Calculated properties

HSE06+D3 gives Sm2Ti2O5S2 (space group I4/mmm) an a-axis lattice constant of 3.775 Å and a c of 22.775 Å. In experiments on it, a = 3.819, c = 22.964 Å (diffraction).

r²SCAN gives In4Te3 (space group Pnnm) an a-axis lattice constant of 12.965 Å, a lattice parameter b of 16.082 Å and a c of 4.455 Å. In experiments on In4Te3 (Pnnm), a = 12.756, b = 15.63, c = 4.441 Å (diffraction, on the paper's own axes).

MS2 predicts that fluorite-type AuGa2 has an a-axis lattice constant of 6.069 Å. In experiments on AuGa2 (Fm-3m), a = 6.095 Å (cubic).

MS2 predicts that Ba2 In1 Sb1 Se5 (space group Cmc21) has an a-axis lattice constant of 4.312 Å, a lattice parameter b of 19.140 Å and a c of 13.166 Å. When Ba2 In1 Sb1 Se5 (Cmc21) is measured, a = 4.305, b = 18.968, c = 13.034 Å (153 K, X-ray diffraction, on the paper's own axes).

vdW-DF2 predicts that cristobalite-type BPO4 (space group I-4) has an a-axis lattice constant of 4.412 Å and a c of 6.745 Å. As measured, it has a = 4.338, c = 6.651 Å (tetragonal, ordered low-cristobalite superstructure, 293 K, powder X-ray diffraction with LaB6 standard).

LDA predicts that B2 NiAl has an a-axis lattice constant of 2.832 Å. When it is measured, a = 2.881 Å (B2).

optB86b-vdW gives Ba2 Cu1 O6 Te1 (space group C2/m) an a-axis lattice constant of 10.301 Å, a lattice parameter b of 5.721 Å, a c of 10.202 Å and a β angle of 107.58 deg.

SCAN gives HfAg (space group P4/nmm) an a-axis lattice constant of 3.396 Å and a c of 6.538 Å.

r²SCAN-L gives β-GeS2 (space group P21/c) an a-axis lattice constant of 6.787 Å, a lattice parameter b of 16.314 Å, a c of 12.013 Å and a β angle of 91.26 deg. In experiments on it, a = 6.695, b = 16.037, c = 11.423 Å (monoclinic layered, single crystal, 300 K, single-crystal X-ray diffraction, on the paper's own axes).

RPBE predicts that alpha-MoO3 (remark: it relaxed far from the starting structure) has an a-axis lattice constant of 18.209 Å, a lattice parameter b of 3.659 Å and a c of 4.037 Å. Experimentally, it has a = 13.86, b = 3.697, c = 3.962 Å (diffraction, on the paper's own axes).

LDA gives K (space group Im-3m) an a-axis lattice constant of 5.042 Å. In the lab, it shows a = 5.334 Å (bcc).

revTPSS predicts that claudetite (As2O3) (space group P21/c) has an a-axis lattice constant of 4.551 Å, a lattice parameter b of 13.380 Å, a c of 6.875 Å and a β angle of 126.89 deg. Measurements on it find a = 4.546, b = 13.001 Å (X-ray diffraction, on the paper's own axes).

r²SCANh gives Cs2 Mg1 Se8 Sn3 (space group P212121) an a-axis lattice constant of 7.997 Å, a lattice parameter b of 13.191 Å and a c of 18.634 Å. Experimentally, Cs2 Mg1 Se8 Sn3 (P212121) has a = 7.905, b = 12.766, c = 18.474 Å (293 K, diffraction, on the paper's own axes).

BLYP predicts that Cd1 Cs1 Te3 Tm1 (space group Cmcm) has an a-axis lattice constant of 4.630 Å, a lattice parameter b of 17.886 Å and a c of 12.169 Å. Experiment gives it a = 4.457, b = 16.824, c = 11.696 Å (293 K, diffraction, on the paper's own axes).

vdW-DF3-opt2 gives TlInP2Se6 (space group P-1) an a-axis lattice constant of 6.483 Å, a lattice parameter b of 7.505 Å, a c of 12.194 Å, an interaxial angle alpha of 100.03 deg, a β angle of 93.77 deg and a unit cell angle ∠(a, b) of 114.40 deg.

vdW-DF2 predicts that ilmenite-type NiTiO3 has an a-axis lattice constant of 5.149 Å and a c of 14.140 Å. In experiments on NiTiO3 (R-3), a = 5.031, c = 13.788 Å (ilmenite, 298 K).

PBE+D3 gives marcasite FeTe2 an a-axis lattice constant of 5.187 Å, a lattice parameter b of 6.185 Å and a c of 3.845 Å. Experimentally, it has a = 5.26 Å (ε, oP6, on the paper's own axes).

LDA gives Gd1 S3 Sc1 (space group Pnma) an a-axis lattice constant of 6.962 Å, a lattice parameter b of 9.263 Å and a c of 6.232 Å. In the lab, it shows a = 7.036, b = 9.457, c = 6.383 Å (diffraction, on the paper's own axes).

LDA predicts that hcp Tl has an a-axis lattice constant of 3.407 Å and a c of 5.422 Å. Experiment gives Tl (P63/mmc) a = 3.45, c = 5.514 Å (hcp, form stable below 230 C).

optB88-vdW gives cubic Laves phase HfV2 an a-axis lattice constant of 7.278 Å. In the lab, it shows a = 7.37 Å (hydrogen-free compound).

r²SCAN+D4 predicts that Ga1 Te2 Tl1 (space group I4/mcm) has an a-axis lattice constant of 8.509 Å and a c of 6.850 Å. Experimentally, Ga1 Te2 Tl1 (I4/mcm) has a = 8.429, c = 6.865 Å (diffraction).

r²SCAN+D4 predicts that NaCl-type TmAs has an a-axis lattice constant of 5.700 Å. In the lab, it shows a = 5.711 Å (diffraction).

OFR2 predicts that demicheleite-(I) (BiSI) (space group Pnma) has an a-axis lattice constant of 8.560 Å, a lattice parameter b of 4.140 Å and a c of 10.429 Å. As measured, BiSI (Pnma) has a = 8.46, b = 4.14, c = 10.15 Å (diffraction, on the paper's own axes).

HSE06 predicts that O2 Sr1 (space group I4/mmm) has an a-axis lattice constant of 3.538 Å and a c of 6.701 Å. In the lab, it shows a = 3.56, c = 6.56 Å (C11 type).

PBEsol gives Cs1 I1 O3 (space group R3m) an a-axis lattice constant of 6.519 Å and a c of 8.016 Å. Measurements on it find a = 6.605, c = 8.087 Å (296 K, diffraction).

vdW-DF3-opt2 gives Lu (space group P63/mmc) an a-axis lattice constant of 3.459 Å and a c of 5.374 Å. As measured, it has a = 3.505, c = 5.549 Å.

r²SCAN+D4 predicts that BiCu3S3 (space group P212121) has an a-axis lattice constant of 6.631 Å, a lattice parameter b of 7.521 Å and a c of 10.488 Å. In the lab, BiCu3S3 (P212121) shows a = 6.716, b = 7.723, c = 10.395 Å (diffraction, on the paper's own axes).

PBE gives UAl3 (space group Pm-3m) an a-axis lattice constant of 4.273 Å. In experiments on it, a = 4.287 Å (cubic).

vdW-DF2 predicts that F5 Nb1 (space group C2/m) has an a-axis lattice constant of 9.666 Å, a lattice parameter b of 14.604 Å, a c of 5.092 Å and a β angle of 97.43 deg. When it is measured, a = 9.627, b = 14.456, c = 5.128 Å (293 K, powder XRD, on the paper's own axes).

HSE06 gives rutile CrO2 (space group P42/mnm) an a-axis lattice constant of 4.368 Å and a c of 2.922 Å. In experiments on it, a = 4.41 Å.

r²SCANh predicts that willemite (Zn2SiO4) has an a-axis lattice constant of 13.915 Å and a c of 9.274 Å. In the lab, it shows a = 13.96, c = 9.34 Å (willemite).

AM05 predicts that Heusler Co2TiSn (space group Fm-3m) has an a-axis lattice constant of 5.997 Å. In experiments on it, a = 6.077 Å (Heusler).